| Formula | Symmetry | System | Theory | Result | experiment |
|---|---|---|---|---|---|
| Mg₂MoO₅ | #63 | at 15 GPa | DFT (PBEsol) | calculated E_g 1.61 eV | - |
| RuPt2Ni2Ga5 | P4mm | at 4 GPa | DFT (PBEsol) | average volume per atom 13.0 Å3/atom | - |
| InTe2 | P-3m1 | - | HSE06 hybrid DFT | Debye temperature Θ_D from the average sound velocity 149.9 K | - |
| WTe₂ | #64 | - | HSE06 hybrid DFT | calculated E_g 0.00 eV | WTe2 (1T'): band gap = 0.06 eV (monolayer, film, epitaxial, approximate, spin-orbit gap, STS and ARPES) |
| CsBiSe₂ | #160 | - | HSE06 hybrid DFT | heat of formation -0.81 eV/atom | - |
| Ba₂ZnSeO₆ | #225 | - | HSEsol | electron effective mass m* 0.22 mₑ | - |
| CsAuSe2 | P4/mbm | at 0.5 GPa | HSE06 hybrid DFT | calculated lowest direct band-gap energy E_dir 2.168 eV; m_h* (harmonic average over directions) 1.092 mₑ | - |
| LaGaO3 | Imma | - | LAK | calculated lowest direct band-gap energy E_dir 4.560 eV | LaGaO3 (orthorhombic perovskite, Pnma): band gap = 4.4 eV |
| Ta2HfGe3C6 | P3m1 | - | r2SCAN meta-GGA | elastic constant C33 348.9 GPa; elastic constant C44 45.43 GPa; Poisson's ratio (Hill) 0.308; v_L (polycrystal) 5.778 km s⁻¹; transverse elastic wave velocity in the polycrystal 3.043 km s⁻¹; Debye temperature Θ_D from the average sound velocity 426.3 K | - |
| Xe | #225 | at 8 GPa | rev-vdW-DF2 | average volume per atom 36.4 Å3/atom | - |
| Zn3CdIr4Rh4Al4 | P-43m | - | r2SCAN meta-GGA | heat of formation -0.68 eV/atom | - |
| MgZrNi2 | P42/mmc | - | EAM (force field) | average volume per atom 16.3 Å3/atom | - |
| RuBi₄Br₂ | #87 | - | HSE06+D3 | average volume per atom 31.8 Å3/atom | - |
| RbTiPO5 | Pna21 | at 5 GPa | LDA+U | calculated E_g 3.73 eV | RbTiPO5 (Pna21) at ambient pressure: optical gap = 3.44 eV (along a, polarized transmission) |
| CdZn5 | P-62m | - | PET-OMat-S (machine-learned potential) | elastic constant C44 12.85 GPa; Poisson's ratio (Hill) 0.410; v_L (polycrystal) 3.152 km s⁻¹; transverse elastic wave velocity in the polycrystal 1.228 km s⁻¹; Debye temperature Θ_D from the average sound velocity 163.2 K | - |
| Ta₂Fe₃Al | #123 | - | r2SCAN meta-GGA | heat of formation -0.12 eV/atom | - |
| C₆H₄Br₂O₂Te | #7 | on the lattice of C6H4Br2O2Se | rVV10 | m_h* (harmonic average over directions) 1.558 mₑ | - |
| V₆NiBi₂ | #189 | - | PET-OMat-S (machine-learned potential) | bulk modulus B 103 GPa | - |
| GeSiO₄ | #113 | +1.6% biaxial strain in the (001) plane, other dimensions held | DFT (PBEsol) | m_h* (harmonic average over directions) 1.331 mₑ; elastic strain energy 6.719 meV/atom; mean in-plane normal stress in the tension-positive convention 7.784 GPa | - |
| CoNiSi | Pnma | at 20 GPa | r2SCAN meta-GGA | density of states N(E) averaged over approximately E_F ± 0.4 eV 0.702 states/eV per atom | - |
| Li₂HgSiSe₄ | #39 | - | DFT (PBEsol) | m_h* (harmonic average over directions) 0.893 mₑ; isotropic shear modulus μ (Hill approximation) 13.19 GPa; E_VRH 35.09 GPa; highest Γ-point phonon frequency of the simulation cell 437.9 cm-1; total energy with respect to the I4̄2m-ordered phase 3.283 meV/atom; Poisson's ratio (Hill) 0.330 | - |
| CoAgNi₆ | #10 | - | PBEsol+DMFT | highest long-lived on-site d-electron moment in the paramagnetic (PM) phase 1.416 Bohr magnetons; max. instantaneous d moment 1.788 Bohr magnetons; quasiparticle mass renormalization 2.875 | - |
| ScTiMn4 | F-43m | spins up-up-down-down | DFT (PBEsol) | density of states N(E) averaged over approximately E_F ± 0.2 eV 1.507 states/eV per atom; maximum local spin moment 0.000 Bohr magnetons; energy difference ΔE with respect to the FM-initialised solution 4.409 meV per Mn atom | - |
| hexagonal Li₃Sb | #194 | +1.2% biaxial strain in the (0001) plane | PBE0@PBE | calculated E_g 1.59 eV | Li3Sb (hexagonal, P63/mmc): band gap = 1.0 eV (n-type) |